Computed values

We ran DFT (r2SCAN) on Ta₄ReWTiMn (Pmm2, #25) and found that its density of states within about 0.4 eV of the Fermi level is 0.675 states/eV per atom.
We ran DFT-PBEsol on BaPtS₃ (P6₃/mmc, #194) and found that its electron effective mass is 0.36 electron masses.
We ran r2SCAN+D3(BJ) on C₁₈H₁₄O₂Se₂ (P-1, #2) (remark: doubtful) and found that its electron effective mass is 1.17 electron masses.
We ran hybrid DFT (HSE06) on Ti2P2O9 (P21/c) (remark: doubtful) and found that its electron effective mass is 5.28 electron masses.
Measurements on unstrained Nb3Sn (Pm-3n) find a volume of 18.64 Å³/atom (diffraction). We ran HISS on A15 niobium-tin (Pm-3n, #223) (uniaxially strained by +2.4% along [001]) and found that its volume is 18.4 Å³ per atom.
Measurements on SnTe (Fm-3m) find a volume of 31.11 Å³/atom (diffraction). When tin telluride (SnTe) (Pnma, #62) is calculated with r2SCAN+rVV10, the volume is 32.4 Å³ per atom.
When Pb₂MgZn₃S₆ (Pm, #6) is calculated with TASK, the calculated smallest direct gap is 2.912 eV.
We ran hybrid DFT (HSE06) on Sc₄RuPd₂Zn (R-3m, #166) and found that its formation energy is -0.83 eV per atom.